Computed values

compound  space group  functional  remark  result  measured
DyPSe4  P-1  HSE06  4f levels left out  calculated direct band gap 2.04 eV  -
Tl6SBr4  P4/mnc  HSE06  -  calculated direct band gap 2.08 eV; calculated electronic band gap Eg with SOC included 1.86 eV; calculated smallest same-k valence-to-conduction gap with SOC 1.86 eV  -
tetragonal europium orthoniobate  -  HSE06  -  calculated direct band gap 3.43 eV  EuNbO4 (C2/c): optical gap 4.73 eV (from a fit that allows for excitons, at an unstated temperature, by diffuse reflectance, on a powder)
Y3BiRu4O14  R-3m  HSE06  -  calculated direct band gap 1.66 eV  -
Li4FeH6  Im-3m  HSE06  -  calculated direct band gap 4.06 eV; calculated electronic band gap Eg with SOC included 3.85 eV  -
beta-zinc metaphosphate  -  HSE06  -  calculated direct band gap 6.95 eV; calculated electronic band gap Eg with SOC included 6.95 eV  -
C2H5Cl3O  Pca21  HSE06  -  calculated direct band gap 6.26 eV; calculated electronic band gap Eg with SOC included 6.22 eV  -
RbCrP2Se2S5  C2  HSE06  -  calculated direct band gap 2.81 eV  -
PdS2O7  P21/c  HSE06  -  calculated direct band gap 3.06 eV; calculated electronic band gap Eg with SOC included 2.99 eV  -
Pb2WO5  C2/m  HSE06  -  calculated direct band gap 4.29 eV; calculated electronic band gap Eg with SOC included 3.88 eV; calculated smallest same-k valence-to-conduction gap with SOC 4.18 eV  band gap 3.9 eV (powder, UV/Vis reflectance absorption edge); Pb2WO5 (C2/c): band gap 3.4 eV (powder, UV/Vis reflectance edge)
C14H12N2O10Zn  P21/c  r²SCAN+rVV10  -  calculated direct band gap 3.05 eV  -
LiNbO3-type manganese metastannate  -  GW (G0W0 from r²SCAN)  -  calculated direct band gap 2.11 eV; calculated electronic band gap Eg with SOC included 1.99 eV; Z_VBM 0.72; quasi-particle pole strength at the conduction band bottom 0.81  -
TlYS2  R-3m  GW (G0W0 from r²SCAN)  -  calculated direct band gap 3.89 eV; Z_VBM 0.78; quasi-particle pole strength at the conduction band bottom 0.81; calculated electronic band gap Eg with SOC included 2.41 eV; calculated smallest same-k valence-to-conduction gap with SOC 3.81 eV  -
TlHgNpBr6  P312  r²SCAN+rVV10  -  calculated direct band gap 0.74 eV; calculated electronic band gap Eg with SOC included 0.51 eV  -
Sn2SiF8  C2/m  HSE06  -  calculated direct band gap 5.34 eV; calculated electronic band gap Eg with SOC included 5.31 eV; calculated smallest same-k valence-to-conduction gap with SOC 5.31 eV  -
InAsO4·H2O  P-1  HSE06  -  calculated direct band gap 4.45 eV; calculated electronic band gap Eg with SOC included 4.36 eV  -
K2TlInCl6  R3  HSE06  -  calculated direct band gap 4.30 eV; calculated electronic band gap Eg with SOC included 3.86 eV; calculated smallest same-k valence-to-conduction gap with SOC 4.22 eV  -
LiMnPu2O8  Cmmm  r²SCAN+U  -  calculated direct band gap 0.64 eV; calculated electronic band gap Eg with SOC included 0.49 eV  -
Ca3In2Cl8  C2/m  r²SCAN+rVV10  -  calculated direct band gap 4.21 eV  -
YInS2  R3m  HSE06  -  calculated direct band gap 2.53 eV; calculated electronic band gap Eg with SOC included 1.46 eV  -
Sr2Fe2O5  Pbam  HSE06  -  calculated direct band gap 3.83 eV  Sr2Fe2O5 (Ima2): band gap 2.0 eV (film, optical transmission edge)
KZnPuO5  C2/c  HSE06  -  calculated direct band gap 2.75 eV  -
CsGaBiH  P3m1  r²SCAN+rVV10  -  calculated direct band gap 0.11 eV; calculated electronic band gap Eg with SOC included 0.00 eV  -
Ba2CrH7  C2/c  HSE06  -  calculated direct band gap 4.23 eV  -